DFT results

* Ba2NiZrO6 in Fm-3m, no. 225: r2SCAN meta-GGA static dielectric constant ε_0 32.0
* Mo2C in P-31m: linear response in PBEsol electron-phonon mass enhancement parameter λ 0.84; vs expt.: Mo2C (Pbcn): electron–phonon coupling constant 0.51 (polycrystal, by McMillan's formula, inverted McMillan formula)
* NaYHgS3 in P21/m, no. 11: HSE06 hybrid DFT computed band gap 3.35 eV
* KThPt2Sb2 in P-3m1, no. 164: r2SCAN meta-GGA cell volume per atom 27.9 Å³ per atom
* YMgNiAl3 in Cmcm, no. 63: phonons alone in r2SCAN, at 300 K electron mean free path λ at 300 K (r2SCAN) 14.5 nm
* PbPtO2 in Imma, no. 74: r2SCAN meta-GGA cell volume per atom 15.4 Å³ per atom
* K2MoO3Se in C2/m, no. 12: HSE06 hybrid DFT computed band gap 3.41 eV
* ScRh3H4 in Pm-3m, no. 221: r2SCAN meta-GGA net spin moment 0.00 μB/atom
* Ca2GaGe in Amm2, no. 38: r2SCAN meta-GGA room-temperature resistivity 36.9 μΩ-cm
* alpha-PbO2 in Pbcn: HSE06 hybrid DFT cell volume per atom 13.5 Å³ per atom; vs expt.: volume 13.49 Å³/atom (diffraction)
* K2PbH2S3 in P1, no. 1: r2SCAN+rVV10 volumetric mass density 3.38 g/cc, atomization energy per atom 3.18 eV per atom
* Rb2Ge2Si2O7 in R-3m: HSE06 hybrid DFT computed E_g^dir 5.02 eV
* Li3Al in Fm-3m, no. 225: r2SCAN meta-GGA ΔH_f -0.07 eV per atom
* AlB2-type ThSi2: PBEsol, Reuss's bound at 300 K bulk modulus in the Reuss approximation at 300 K calculated with the PBEsol functional 112 GPa
* Ca2BCF3 in Pcca: HSE06 hybrid DFT computed E_g^dir 1.75 eV
* KBaCu2P2 in P-3m1: r2SCAN+rVV10 net spin moment 0.00 μB/atom
* ThSiTe in I4/mmm, no. 139: r2SCAN+rVV10 ΔH_f -1.02 eV per atom
* Cs4ZnGe3Cl12 in R3m, no. 160: r2SCAN+rVV10 volumetric mass density 3.50 g/cc, ΔE vs. competing phases 16 meV/atom, atomization energy per atom 3.28 eV per atom
* RbVB2O6 in P21/c, no. 14: r2SCAN meta-GGA static dielectric constant ε_0 6.4
* PdNb2S6 in C2/m: r2SCAN+rVV10, for the best-conducting or the mean polarisation energy of the first plasmon for the polarisation of highest conductivity or averaged over polarisations 21.88 eV
* Sr2UN3Br in P4/nmm, no. 129: HSE06 hybrid DFT computed E_g^dir 2.40 eV
* TlNbOF4 in Pbcm: HSE06 hybrid DFT computed E_g^dir 4.18 eV, computed SOC-corrected band gap 4.07 eV
* TlF in P42/m, no. 84: r2SCAN+rVV10 cell volume per atom 20.8 Å³ per atom; vs expt.: TlF (Pma2): volume 20.52 Å³/atom (diffraction)
* Ca2MnZnSb2F2 in Pccm: r2SCAN meta-GGA ΔH_f -1.95 eV per atom